DFT results

* cubic Mn$_3$Ge [Pm$\bar{3}$m]: LDA electronic DOS in a window of about ±0.2 eV centered on the Fermi energy 1.158 states/eV per atom, mean Fermi velocity ⟨v$_F$⟩ 1.896 10⁵ m/s, spin polarization near E$_F$ 66.32 %, largest local magnetic moment (spin contribution) 1.562 Bohr magnetons [measured: Mn3Ge (hexagonal, P63/mmc): ordered moment = 2 μB (for Mn, neutron diffraction)]
* moganite (SiO2) [C2/c]: PBEsol total (electronic + ionic) dielectric constant 4.5 [measured: SiO2 (amorphous): static permittivity = 3.9 (298 K)]
* hexagonal KGeAsCl$_2$ [P$\bar{6}$m2]: r²SCAN electronic DOS in a window of about ±0.2 eV centered on the Fermi energy 1.149 states/eV per atom
* cubic CdSe [Fm$\bar{3}$m], [111] axis strained uniaxially by +1.2%: PBE unit-cell edge length a 5.751 angstrom, theoretical density 6.683 g/cm^3, average nearest-neighbor distance 2.876 angstrom, minimum distance from Se to its nearest neighbors 2.876 angstrom, maximum first-shell bond length around selenium 2.876 angstrom, average strain perpendicular to the loading direction -0.382 % [measured: unstrained CdSe (cadmoselite, wurtzite type, P63mc): density = 5.66 g/cm³ (X-ray density)]
* tetragonal Ni$_3$Pd$_3$Sb$_2$ [I$\bar{4}$m2]: PBE (remark: doubtful) electronic DOS in a window of about ±0.2 eV centered on the Fermi energy 0.543 states/eV per atom
* Si2GeSb4 [P21/m]: PET-MAD-S 1.6 (machine-learned potential) (remark: without LO-TO splitting) top zone-centre optical mode 345 cm-1
* FeSi-type OsSi [P2$_1$3], ε$_{biax}$ = +1% in the (111) plane: PBEsol atomic volume 13.5 Å3/atom [measured: unstrained OsSi (P213): volume = 13.22 Å³/atom (diffraction)]
* hexagonal Ta$_2$NbN$_3$ [P$\bar{6}$]: revTPSS (remark: doubtful: it includes the strain energy of another functional's geometry) E$_{form}$ -1.20 eV per atom
* Re2S3Se, sheet: PBE average nearest-neighbor distance 2.419 angstrom, thickness between the outermost atoms 3.405 angstrom, unit-cell edge length a 3.072 angstrom, length of lattice vector b 5.775 angstrom, Re-site bond length averaged over the 6 nearest neighbours 2.452 angstrom
* orthorhombic HInO$_2$ [Pmn2$_1$], ε$_{biax}$ = -3.6% in the (001) plane: PBE unit-cell edge length a 3.217 angstrom, length of lattice vector b 4.475 angstrom, c-axis length 5.534 angstrom, theoretical density 6.162 g/cm^3, average nearest-neighbor distance 1.426 angstrom, strain perpendicular to the (001) plane 2.995 % [measured: HInO2 (Pmn21): a = 3.27, b = 4.56, c = 5.26 Å (diffraction, on the paper's own axes); unstrained HInO2 (Pmn21): density = 6.25 g/cm³ (X-ray density)]
* rock-salt CdTe [Fm$\bar{3}$m]: revPBE E$_{form}$ -0.29 eV per atom [measured: CdTe (ZnS type, F-43m): formation enthalpy = -24.33 kcal/mol (298 K)]
* NbSnS4 [P-3m1]: PBE+D3(BJ) E$_{form}$ -0.80 eV per atom